DFT results

Cs2MgSnH6 (Fm-3m) was studied in HSE06 hybrid DFT, where its calculated band gap equals 0.58 eV.

Within r2SCAN meta-GGA, magnesium thioaluminate (R-3m) is found to have a calculated band gap of 2.51 eV. When MgAl2S4 (Pnma) is measured, the optical gap is 4.33 eV (at 13 K, by optical absorption, on a single crystal).

Within HSE06 hybrid DFT, Ba2PdO3 (Immm) is found to have a calculated band gap of 1.68 eV.

NaNbSi2O7·3H2O (P1) was studied in r2SCAN meta-GGA, where its calculated band gap equals 4.24 eV.

Within r2SCAN meta-GGA, CuAu-type NbIr is found to have a calculated band gap of 0.00 eV. Measurements on NbIr (phase not stated) find a band gap of 0 eV (a metal, no gap).

Within HSE06 hybrid DFT, LuCuTeSe (P3m1) is found to have a calculated band gap of 1.39 eV.

AgPbTeI (P3m1) was studied in DD-r2SCANH with spin-orbit coupling, where its calculated band gap equals 1.06 eV.

Sr3HgTa2O9 (P-3m1) was studied in HSE06 hybrid DFT, where its calculated band gap equals 4.38 eV.

Within HSE06 hybrid DFT, Li6MgBr6Cl2 (Fm-3m) is found to have a calculated band gap of 6.21 eV.

LuZrCN (R3m) was studied in r2SCAN meta-GGA, where its calculated band gap equals 0.00 eV.

Within HSE06 hybrid DFT, Ga5GeP3S (C2221) is found to have a calculated band gap of 2.02 eV.

Within HSE06 hybrid DFT, BeSeO4 (I-4) is found to have a calculated band gap of 6.56 eV.

Within HSE06 hybrid DFT, Hg3Ta2O2F8 (P-1) is found to have a calculated band gap of 2.21 eV.

Within DFT (PBE), LiMgIr2 (Fm-3m) is found to have a calculated band gap of 0.00 eV.

RbTlI3Br (I4mm) was studied in HSE06 hybrid DFT, where its calculated band gap equals 2.41 eV.

Within DD-RSH-CAM with spin-orbit coupling, Hg3SbS4Cl (P63mc) is found to have a calculated band gap of 2.49 eV.

Within r2SCAN meta-GGA, CaYPdH5 (I4mm) is found to have a calculated band gap of 0.00 eV.

KSnGeH (P3m1) was studied in HSE06 hybrid DFT, where its calculated band gap equals 1.00 eV.

PbAu2Cl8 (I422) was studied in HSE06 hybrid DFT, where its calculated band gap equals 2.23 eV.

perovskite strontium stannate (Pnma) was studied in HSE06 hybrid DFT, where its calculated band gap equals 3.54 eV. Experiment gives it a band gap of 4.16 eV.

Within HSE06 hybrid DFT, LiGeBr3 (R3c) is found to have a calculated band gap of 3.52 eV.

In3Ga2Cl7 (R3) was studied in HSE06 hybrid DFT, where its calculated band gap equals 3.56 eV.

Within HSE06 hybrid DFT, KAu2Bi (P4/nmm) is found to have a calculated band gap of 0.70 eV.

Within HSE06 hybrid DFT, lead(II) sulfide (I41/amd) is found to have a calculated band gap of 1.70 eV. Measurements on PbS (Fm-3m) find a band gap of 0.41 eV (direct).

SrMn2Sb2 (P-3m1) was studied in r2SCAN meta-GGA, where its calculated band gap equals 0.44 eV.

Within HSE06 hybrid DFT, Ag2CaGeS4 (I222) is found to have a calculated band gap of 1.24 eV.

Within r2SCAN meta-GGA, InTi4N3 (P63/mmc) is found to have a calculated band gap of 0.00 eV.

gallium phosphide was studied in HSE06 hybrid DFT, where its calculated band gap equals 2.24 eV. When GaP (F-43m) is measured, the band gap is 2.26 eV (cubic, 300 K).

Within HSE06 hybrid DFT, Sr2ScTaO6 (I4/m) is found to have a calculated band gap of 5.07 eV.

CsLiTeO3 (R3m) was studied in HSE06 hybrid DFT, where its calculated band gap equals 4.82 eV.

Si3Cl4F6 (P-1) was studied in HSE06 hybrid DFT, where its calculated band gap equals 3.15 eV.

Within HSE06 hybrid DFT, AlICl4 (C2/c) is found to have a calculated band gap of 2.73 eV.